[GGA-PBEsol] CaGaO6SrTa in I-4: V/N = 11.9 A^3/atom
[GGA-PBEsol] wurtzite aluminum arsenide in P63mc, -1.2% uniaxial strain along [11-20]: strain energy per atom = 1.130 meV atom⁻¹, σ_uniaxial (tensile > 0) = -1.290 GPa
[GGA-PBE] PbSb2O6 in P-31m: V/N = 15.2 A^3/atom [experiment: volume 14.54 Å³/atom (diffraction)]
[rigid-ion Morse (force field)] Ba2SrZr2SnO9 in P3m1: V/N = 14.4 A^3/atom
[MACE-MPA-0 (machine-learned potential)] hcp copper, +3% uniaxial strain along [11-20]: lowest Γ-point phonon frequency excluding acoustic modes (imaginary reported as negative) = 98.06 cm⁻¹
[r²SCAN] ScVSi2 in Pmma, at 7.5 GPa: average DOS within approximately ±0.2 eV of the Fermi level = 0.786 states/eV per atom
[HSE] AlGaSb2 in R3m: computed lowest direct bandgap = 0.825 eV
[GGA-PBEsol] B2CrW in Amm2, +1.2% biaxial strain in the (100) plane: average DOS within approximately ±0.2 eV of the Fermi level = 0.605 states/eV per atom, Fermi velocity averaged over the Fermi surface = 4.015 10⁵ m/s, half-trace of the in-plane stress tensor (compression negative) = 7.550 GPa
[rev-vdW-DF2] chromium sulfur bromide in Pmmn: lowest Γ-point phonon frequency excluding acoustic modes (imaginary reported as negative) = 67.28 cm⁻¹
[GGA-PBE] rock-salt LaSb in Fm-3m (remark: without LO-TO splitting): highest optical phonon frequency at Γ = 117 cm⁻¹
[GGA-PBEsol] double perovskite BiCl6Cs2Cu: a-axis length = 10.37 Å, crystal density = 4.480 g/cc, average nearest-neighbor distance ⟨dNN⟩ = 2.730 Å, minimum first-shell distance around Cl = 2.464 Å, longest Cl–X distance (X = first-shell neighbor) = 2.718 Å
[r2SCAN+D3(BJ)] HgS2Zn in P63mc (remark: without LO-TO splitting): highest optical phonon frequency at Γ = 345 cm⁻¹
[GGA-PBE] BrPV, 2D sheet, +1% biaxial strain in its plane: computed bandgap = 0.00 eV
[GGA-PBEsol] As3B5GaP3 in P3m1: formation enthalpy = -0.09 eV per atom
[GGA-PBE] beta-silicon nitride, +1% uniaxial strain along [0001], other dimensions held: average nearest-neighbor distance ⟨dNN⟩ = 1.747 Å, minimum first-shell distance around Si = 1.744 Å, longest Si–X distance (X = first-shell neighbor) = 1.757 Å
[GGA-PBEsol] GeO8Sn3 in C2/m, +2% biaxial strain in the (001) plane: directionally averaged hole effective mass (harmonic mean) = 1.723 m_0, strain energy per atom = 7.361 meV atom⁻¹, half-trace of the in-plane stress tensor (compression negative) = 5.317 GPa
[r²SCAN] NbWS4 in P-6m2, +2% uniaxial strain along [11-20]: average DOS within approximately ±0.2 eV of the Fermi level = 0.417 states/eV per atom
[rVV10] NiS3Sb in C2/m, at 1.5 GPa: computed bandgap = 0.00 eV
[GGA-PBEsol] C3PbSn2 in P3m1, -3% uniaxial strain along [0001], other dimensions held: strain energy per atom = 13.58 meV atom⁻¹, σ_uniaxial (tensile > 0) = -8.505 GPa
[PBE+D3(BJ)] CuO4Sn3 in P4mm: average DOS within approximately ±0.2 eV of the Fermi level = 0.214 states/eV per atom
[PET-OMat-S (machine-learned potential)] CdCu2O4Zn in Cm: isotropic shear modulus μ (Hill approximation) = 20.70 GPa, E_Hill = 58.38 GPa, Poisson's ratio (Hill) = 0.410, polycrystalline longitudinal sound velocity = 4.815 km/s, speed of sound (shear waves, polycrystal) = 1.880 km/s, Debye temperature (elastic) = 269.3 K
[WC] N6W5 in P63/mcm (remark: doubtful: it includes the strain energy of another functional's geometry): formation enthalpy = -0.40 eV per atom
[GGA-PBEsol] CoFe2Mn in C2/m, +1.12% shear strain between [100] and [010] (remark: doubtful): average nearest-neighbor distance ⟨dNN⟩ = 2.430 Å, minimum first-shell distance around Co = 2.430 Å, longest Co–X distance (X = first-shell neighbor) = 2.459 Å
[SevenNet-0 (machine-learned potential)] Mg2GeSiO6 in Cc: formation enthalpy = -2.50 eV per atom